Calculated properties

With AM05, we obtain for B2 ScAg (Pm$\bar{3}$m) a lattice constant a of 3.387 Å. Experimentally, ScAg (Pm-3m) has a = 3.412 Å (CsCl type, 298 K).
Calculations on full-Heusler Ni$_2$MnSn with RPBE yield a lattice constant a of 6.121 Å. Measurements on it find a = 6.046 Å (L2_1 Heusler austenite).
With PBE+U, we obtain for β-iron(II) selenide (P4/nmm) a lattice constant a of 4.257 Å and a lattice constant c of 6.086 Å. In the lab, it shows a = 3.784, c = 5.502 Å (tetragonal PbO-type).
With r2SCANh, we obtain for CeRh$_3$ (Pm$\bar{3}$m) a lattice constant a of 4.016 Å. Measurements on it find a = 4.023 Å (diffraction).
With revPBE, we obtain for cubic titanium hydride a lattice constant a of 4.445 Å. Experimentally, it has a = 4.454 Å (CaF2 type).
With DFT (PBE), we obtain for Li$_2$Mo$_2$O$_5$(SeO$_3$)$_2$ (Pmn2$_1$) a lattice constant a of 8.416 Å, a lattice constant b of 17.018 Å and a lattice constant c of 19.652 Å.
With DFT (PBE), we obtain for cubic vacancy-ordered double perovskite rubidium hexaiodotellurate a lattice constant a of 11.923 Å.
With PBE0, we obtain for Sr2SnS3F2 (Pnma) a lattice constant a of 5.965 Å, a lattice constant b of 18.947 Å and a lattice constant c of 5.985 Å. Experiment gives Sr2SnS3F2 (Pnma) a = 5.936, b = 18.842, c = 5.949 Å (diffraction, on the paper's own axes).
With B3LYP, we obtain for Na$_2$ZnGe$_2$S$_6$ (Cc) (remark: it relaxed far from the starting structure) a lattice constant a of 7.511 Å, a lattice constant b of 12.682 Å, a lattice constant c of 12.020 Å and a cell angle β of 103.76 degrees.
With DFT (PBEsol), we obtain for LiIn (Fd-3m) a lattice constant a of 6.779 Å. In the lab, it shows a = 6.8 Å (B32).
With optB88-vdW, we obtain for antimonselite (antimony triselenide) a lattice constant a of 12.117 Å, a lattice constant b of 4.047 Å and a lattice constant c of 11.608 Å. In the lab, it shows a = 11.781, b = 3.977, c = 11.631 Å (powder X-ray diffraction, on the paper's own axes).
With SCAN, we obtain for 312 MAX phase Ti$_3$GeC$_2$ a lattice constant a of 3.081 Å and a lattice constant c of 17.749 Å. Experimentally, Ti3GeC2 (P63/mmc) has a = 3.084, c = 17.8 Å (powder, energy-dispersive XRD).
With DFT (PBEsol), we obtain for monoclinic HfO2 (P21/c) a lattice constant a of 5.096 Å, a lattice constant b of 5.177 Å, a lattice constant c of 5.270 Å and a cell angle β of 99.62 degrees. As measured, it has a = 5.116, b = 5.172, c = 5.295 Å (on the paper's own axes).
With PBE+D3, we obtain for LaNi (Cmcm) a lattice constant a of 3.796 Å, a lattice constant b of 10.625 Å and a lattice constant c of 4.339 Å. In the lab, it shows a = 3.907, b = 10.81, c = 4.396 Å (on the paper's own axes).
With DFT-LDA, we obtain for monoclinic nickel diphosphide (C2/c) a lattice constant a of 6.276 Å, a lattice constant b of 5.525 Å, a lattice constant c of 5.535 Å and a cell angle β of 119.67 degrees. Measurements on it find a = 6.374, b = 5.616, c = 5.629 Å (single crystal, 100 K, single-crystal X-ray diffraction, on the paper's own axes).
With r2SCAN+D3, we obtain for K$_2$PdSe$_{10}$ (Pbam) a lattice constant a of 8.327 Å, a lattice constant b of 16.494 Å and a lattice constant c of 10.990 Å.
Calculations on åkermanite (dicalcium magnesium disilicate) with RPBE yield a lattice constant a of 7.990 Å and a lattice constant c of 5.132 Å. As measured, it has a = 7.843, c = 5.01 Å (melilite, 298 K, X-ray diffraction).
With B3LYP, we obtain for jamesonite (Pb$_4$FeSb$_6$S$_{14}$) (remark: it relaxed far from the starting structure) a lattice constant a of 4.356 Å, a lattice constant b of 20.049 Å, a lattice constant c of 16.136 Å and a cell angle β of 93.91 degrees.
With r2SCAN+D4, we obtain for MAX-phase chromium aluminum carbide a lattice constant a of 2.842 Å and a lattice constant c of 12.752 Å. When it is measured, a = 2.858, c = 12.818 Å (polycrystal).
With MS2, we obtain for lithium nitride (Li$_3$N) (P6/mmm) a lattice constant a of 3.583 Å and a lattice constant c of 3.829 Å. Measurements on it find a = 3.677, c = 3.881 Å (diffraction).
Calculations on α-tellurium dioxide with LAK yield a lattice constant a of 4.889 Å and a lattice constant c of 7.832 Å. In the lab, TeO2 (P41212) shows a = 4.79 Å (α (paratellurite), single crystal).
Calculations on wolframite-type nickel tungstate with MS2 yield a lattice constant a of 4.576 Å, a lattice constant b of 5.650 Å, a lattice constant c of 4.895 Å and a cell angle β of 89.93 degrees. Experiment gives NiWO4 (P2/c) a = 4.6, b = 5.666, c = 4.912 Å (powder X-ray diffraction, on the paper's own axes).
With PBE0, we obtain for zirconium tetrachloride (ZrCl$_4$) (P2/c) a lattice constant a of 6.981 Å, a lattice constant b of 8.275 Å, a lattice constant c of 6.312 Å and a cell angle β of 105.69 degrees. Experiment gives it a = 6.361, b = 7.407, c = 6.256 Å (X-ray diffraction, on the paper's own axes).
With optB88-vdW, we obtain for rock salt rubidium bromide a lattice constant a of 6.863 Å. Measurements on it find a = 6.889 Å (fcc, 298 K).